DFT results

Crystal, Space group, Case, Method, Remark, Result, expt.
Ga₈Pt₆Si, R-3, "neutral Pt vacancy (V_Pt), 30-atom simulation cell", r2SCAN+SOC, -, DOS near EF (about ±0.4 eV) 0.243 states/eV per atom, -
SrPdSb, P-6m2, "(11-20) surface, 4.5 Å film", TASK, -, work function Φ 3.82 eV, -
brookite (titanium dioxide), -, "(010) face, film thickness 9.2 Å", HSE06, -, computed min. direct gap 4.130 eV, "bulk TiO2 (brookite, Pbca): band gap = 3.0 eV"
Mg6Rh2Pd, P-3m1, "(10-10) surface, 7.8 Å film", MS-B86bl, -, DOS near EF (about ±0.2 eV) 0.410 states/eV per atom, -
(110) Ga₅Co₄Mn surface, P4/mmm, film thickness 4.0 Å, r²SCAN, -, work function Φ 4.51 eV, -
Ga₄Ru₅Mn, P4/mmm, -, WC, doubtful: it includes the strain energy of another functional's geometry, enthalpy of formation -0.23 eV atom⁻¹, -
Sc₄MgC₂S, P-6m2, -, OFR2, -, DOS near EF (about ±0.4 eV) 0.485 states/eV per atom, -
TiPo, P6₃/mmc, "Sn-for-Po substitution (Sn_Po), 1 out of 18", PBEsol, doubtful: it relaxed to a cell whose proportions differ from the given one's by over 8%, substitution energy E_sub -0.02 eV, -
Hf2VS4Te2, C2/m, "sheet, 2 layers", r2SCAN+D3(BJ), -, total magnetic moment per atom 0.17 Bohr magnetons per atom, -
(100) ordered GaAs₀.₈Sb₀.₂ surface, I-4, film thickness 4.5 Å, r2SCAN+D3(BJ)-ATM, doubtful, work function Φ 4.65 eV, -
ordered Sc₁.₅Al₀.₅N, P6₃/mmc, "B-for-N substitution (B_N), 1 out of 16", PBEsol, -, substitution energy E_sub 4.90 eV, -
(110) CdSbO₂Cl surface, P2₁/m, film thickness 9.9 Å, PBEsol, -, ionization potential (IP) 6.38 eV, -
TaHf₂Si₂, P4/mbm, -, PET-OMat-S (machine-learned potential), -, VRH shear modulus G 105.5 GPa; Young's modulus (Voigt–Reuss–Hill average) 261.1 GPa; elastic stiffness constant C11 324.0 GPa; elastic stiffness constant C12 100.1 GPa; elastic stiffness constant C13 107.2 GPa; elastic stiffness constant C33 233.0 GPa, -
(001) Ta₄SiSe₈ surface, F-43m, film thickness 15.5 Å, r2SCAN+SOC, -, specific surface energy 0.25 J/m^2, -
(001) AlFeGe surface, P4/nmm, film thickness 5.5 Å, rev-vdW-DF2, doubtful: it includes the strain energy of another functional's geometry, specific surface energy 1.58 J/m^2, -
CoFe₄Si, -, "(101)-oriented film, film thickness ~11 Å, plane indexed on the ordered lattice, Mn replacing the outermost Fe atoms", HSE06, -, computed E_gap 0.00 eV, -
LaCaAsSe, R3m, "neutral Ca vacancy (V_Ca), 28-atom simulation cell", HSE06, -, computed largest gap near EF 0.791 eV; computed HOMO-LUMO gap 0.497 eV; net spin magnetisation per cell 2 μ_B; largest single-site spin moment (m_max) 0.408 μ_B, -
(100) NbTi₂Ge₂ surface, P4/mbm, film thickness 13.6 Å, PBEsol, -, specific surface energy 2.51 J/m^2, -
Sc₂Sr₂BaO₆, I4/mmm, "Ca-for-Sr substitution (Ca_Sr), 1 out of 6", PBEsol, -, computed largest gap near EF 2.056 eV; computed HOMO-LUMO gap 2.056 eV, -
NiCo₃, I4/mmm, "Zn-for-Co substitution (Zn_Co) (site 2 of 2), 1 out of 24", r²SCAN, -, substitution energy E_sub 0.17 eV, -
SnHf₈, I4/mmm, -, LDA, doubtful: it includes the strain energy of another functional's geometry, enthalpy of formation -0.10 eV atom⁻¹, -
Hf₂Se₃, P2₁/m, -, HSE06, doubtful: it includes the strain energy of another functional's geometry, enthalpy of formation -1.40 eV atom⁻¹, -
Cd2Zn3S5, Cm, "(010) surface, 3.9 Å film", PBEsol, -, specific surface energy 0.38 J/m^2, -
In4Cu4BiSb3, P-43m, -, PET-OMat-S (machine-learned potential), -, isotropic aggregate VS 0.911 km/s; Debye temperature derived from elastic moduli 108.3 K, -
In8TeS2Se5, Pm, "sheet, 1 layer", BEEF-vdW, doubtful, ionization potential (IP) 6.05 eV, -
RhIr₃CaSr, R3m, -, OFR2, -, enthalpy of formation -0.36 eV atom⁻¹, -
(110) Co₂HfSc surface, P4/mmm, film thickness 4.4 Å, r²SCAN, -, DOS near EF (about ±0.2 eV) 0.831 states/eV per atom; spin polarisation in the vicinity of the Fermi level -40.23 %; largest single-site spin moment (m_max) 1.114 μ_B, -
CoGa2, Fddd, "(010) surface, 6.5 Å film", optPBE-vdW, -, DOS near EF (about ±0.2 eV) 0.792 states/eV per atom, -
SrIrZn2, P63/mmc, -, PBEsol, -, lowest optical-branch frequency at the BZ center (negative for an imaginary mode) 35.31 1/cm, -
cubic Laves phase Cr₂Nb, -, "Pd-for-Cr substitution (Pd_Cr), 1 out of 16", PBEsol, -, DOS near EF (about ±0.4 eV) 1.132 states/eV per atom, -
PdNiCo₈Fe₃, Cm, -, r²SCAN, doubtful: it includes the strain energy of another functional's geometry, enthalpy of mixing ΔH_mix from the C2/m end members Fe₃Co₈Ni₂ and Fe₃Co₈Pd₂ 2.364 meV per atom, -
Ni3Ti-type Pd₃Ti, -, -, SevenNet-l3i5 (machine-learned potential), -, enthalpy of formation -0.66 eV atom⁻¹, "formation enthalpy = -260 kJ/mol, or -0.6737 eV/atom (powder, direct synthesis calorimetry)"